AuLaSrGe (F-43m, cubic), silicon atom occupying a germanium lattice site, 1 out of 8
functional: HISS
density of electronic states g(E) within roughly 0.4 eV on either side of the Fermi level: 0.209 states/eV per atom

ScTlGeCl6 (P312)
functional: DFT-r2SCAN
remark: doubtful
electron effective mass m*: 3.79 m_e

Pd9PtNb2 (P4/mmm, tetragonal), indium atom occupying a palladium lattice site (site 3 of 4), 1 out of 18
functional: MS2
remark: doubtful: it includes the strain energy of another functional's geometry
energy of substitution: 1.39 eV

Ni3MgF8 (R-3m, rhombohedral)
functional: r2SCAN+rVV10
largest single-site spin moment (m_max): 1.752 μ_B

TaSiC2 (R3m)
functional: DFT-r2SCAN
remark: doubtful: the average over energy may be far from the value at the Fermi level itself, and can even change the other way
density of electronic states g(E) within roughly 0.4 eV on either side of the Fermi level: 0.316 states/eV per atom

InCuY (P31m, trigonal), zinc atom occupying a copper lattice site (next to 3 In and 6 Y), 1 out of 9
functional: DFT-HSE06
density of electronic states g(E) within roughly 0.4 eV on either side of the Fermi level: 0.414 states/eV per atom

Sb4TeSe3Br4 (P3m1, trigonal)
functional: optB86b-vdW
ΔH_f: -0.55 eV atom⁻¹

xenotime-type scandium orthoarsenate
functional: PET-MAD-S 1.6 (machine-learned potential)
arithmetic mean of the Voigt and Reuss shear moduli: 74.32 GPa
Hill-averaged Young's modulus: 192.1 GPa
elastic stiffness c11: 255.7 GPa
elastic stiffness c12: 56.69 GPa
elastic stiffness c13: 112.7 GPa
elastic stiffness c33: 354.5 GPa

LaSeO3F (P21/m, monoclinic)
functional: r2SCAN+D3(BJ)-ATM
direction-averaged hole mass m_h (harmonic mean): 1.901 m_e

CuGe3As4 (Pmn21), (010) surface, 13.3 Å film
functional: DFT (LDA)
surface energy σ: 0.67 J m-2

scandium chromite (ScCrO3) (Pnma, orthorhombic)
functional: DFT-PBEsol
remark: not the ground state
V/N: 9.8 Å³ per atom

Fe3Ti2Sc (P4/mmm, tetragonal)
functional: BLYP
density of electronic states g(E) within roughly 0.4 eV on either side of the Fermi level: 0.731 states/eV per atom

Mg4P6N12S (I-43m), Sb substituting for Mg, 1 in 8
functional: DFT (LDA)
M_tot per cell: 1 μ_B
largest single-site spin moment (m_max): 0.865 μ_B

MoMnFeAl (F-43m), (110) surface, 8.2 Å film
functional: rMS-RPBEl
calculated bandgap: 0.00 eV

BiSbS2I2 (Pmn21, orthorhombic), 2D sheet, number of layers: 2
functional: DFT (LDA)
conduction band minimum below the vacuum level: 4.18 eV

Ni4AuIn (F-43m), neutral In vacancy, 24-atom cell, from the pure elements
functional: r2SCAN+rVV10
remark: not the ground state; doubtful
E_f: 2.51 eV

CaF2 (P-62m)
functional: DFT-r2SCAN
unit-cell parameter a: 6.008 Å
c-axis lattice parameter: 3.490 Å

NiTa2O6 (P42/mnm), (100) surface, 9.5 Å film
functional: r2SCAN+rVV10
net magnetic moment μ: 0.22 μB/atom

SnCdK2S4 (I-42m, tetragonal), (001) surface, 16.8-Å-thick slab
functional: vdW-DF-cx
calculated bandgap: 0.28 eV
observed: bulk SnCdK2S4 (monoclinic): band gap 2.2 eV

Pb3Ba (R-3m, rhombohedral), (0001) surface, 14.3-Å-thick slab
functional: HSE12s
calculated bandgap: 0.00 eV
observed: bulk Pb3Ba (R-3m): band gap 0 eV (a metal, no gap)

ReSeTe (P-1), sheet, 1 layer
functional: HSEsol
calculated bandgap: 1.68 eV

YBiO2I2, sheet
functional: DFT (LDA)
remark: doubtful
conduction band minimum below the vacuum level: 4.68 eV

NiTa2Ge (P21/m, monoclinic), (010) surface, 3.6-Å-thick slab
functional: DFT-HSE06
calculated bandgap: 0.00 eV

Ag3GeS4 (I-42m, tetragonal)
functional: DFT-HSE06
density of electronic states g(E) within roughly 0.4 eV on either side of the Fermi level: 0.496 states/eV per atom

tetradymite-type Sb2SeTe2 (R-3m), Mo substituting for Sb, 1 in 14
functional: PBEsol+DMFT
maximum long-time d-shell magnetic moment in the paramagnetic phase: 2.685 μ_B
instantaneous d-shell moment (maximum over sites): 2.974 μ_B

ZnAgY4 (P4/mmm, tetragonal), neutral yttrium-site vacancy (next to 4 Zn), 24-atom host supercell, chemical potentials taken from the elemental phases
functional: DFT-PBEsol
E_f: 1.88 eV

ZnSiSbAs (I212121)
functional: PBEsol+U
V/N: 24.1 Å³ per atom

TiWSiC3 (P3m1, trigonal), (11-20) surface, 4.7-Å-thick slab
functional: PBEsol+DMFT
calculated bandgap: 0.00 eV

In2Rb2SeS3 (Pm, monoclinic)
functional: DFT-PBEsol
remark: doubtful
direction-averaged hole mass m_h (harmonic mean): 0.762 m_e

AlRuZr (P-62m, hexagonal)
functional: DFT-r2SCAN
density of electronic states g(E) within roughly 0.2 eV on either side of the Fermi level: 0.715 states/eV per atom

SnNiErLi (F-43m, cubic)
functional: DFT-PBEsol
density of electronic states g(E) within roughly 0.4 eV on either side of the Fermi level: 1.429 states/eV per atom
spin polarisation of the electronic states near the Fermi level: -80.08 %
largest single-site spin moment (m_max): 2.609 μ_B

Al2Cu2Co (I4mm, tetragonal)
functional: HISS
density of electronic states g(E) within roughly 0.4 eV on either side of the Fermi level: 0.210 states/eV per atom
spin polarisation of the electronic states near the Fermi level: -25.52 %
largest single-site spin moment (m_max): 1.704 μ_B